{"compound": "GeInSbSe₄", "system": "2D sheet", "method": "LDA (VWN)", "theoretical direct gap Eg,dir [eV]": 0.516}
{"compound": "diantimony trioxide", "space_group": "P3̄m1", "system": "at 3 GPa", "method": "HSE06@PBE", "theoretical direct gap Eg,dir [eV]": 1.516, "lab value": "Sb2O3 (orthorhombic, Pccn) at ambient pressure: optical gap = 3.3 eV"}
{"compound": "ScPb2NbO6", "space_group": "Amm2", "system": "+1% biaxial strain in the (001) plane", "method": "PBE0", "theoretical direct gap Eg,dir [eV]": 4.467, "lab value": "unstrained ScPb2NbO6 (alloy, Pm-3m): band gap = 3.2 eV (optical absorption edge)"}
{"compound": "Ge₂SiN₄", "space_group": "I4̄2d", "system": "-2.25% biaxial strain in the (100) plane, other dimensions held", "method": "HSE06@PBE", "theoretical direct gap Eg,dir [eV]": 4.678}
{"compound": "Ba3CdP2O", "space_group": "P4/mmm", "system": "on the lattice of Ba3ZnP2O", "method": "PBEsol+U", "theoretical direct gap Eg,dir [eV]": 0.440}
{"compound": "Mg₆SeTe₅", "space_group": "P3m1", "system": "+3.6% shear strain between [1-100] and [0001]", "method": "GGA-PBE", "theoretical direct gap Eg,dir [eV]": 1.986}
{"compound": "hafnium monocarbide", "space_group": "P6₃mc", "system": "-1.5% biaxial strain in the (0001) plane", "method": "GGA-PBE", "theoretical direct gap Eg,dir [eV]": 0.860}
{"compound": "CdSnO₂", "space_group": "P4mm", "method": "PBEsol+D3(BJ)", "theoretical direct gap Eg,dir [eV]": 1.075}
{"compound": "SrTiO3", "space_group": "Amm2", "system": "at 3 GPa", "method": "GW (G0W0 from PBE)", "theoretical direct gap Eg,dir [eV]": 3.714, "lab value": "SrTiO3 (Pm-3m) at ambient pressure: smallest direct gap = 3.85 eV (spectroscopic ellipsometry at room temperature)"}
{"compound": "TiSn₂S₆", "system": "2D sheet, +1.5% biaxial strain in its plane", "method": "HSE03", "theoretical direct gap Eg,dir [eV]": 1.682}
{"compound": "Ge₅O₆", "space_group": "P2₁/c", "method": "HSE06@PBE", "theoretical direct gap Eg,dir [eV]": 3.044}
{"compound": "tin(II) sulfide", "system": "2D sheet", "method": "HSE06@PBE", "theoretical direct gap Eg,dir [eV]": 2.451}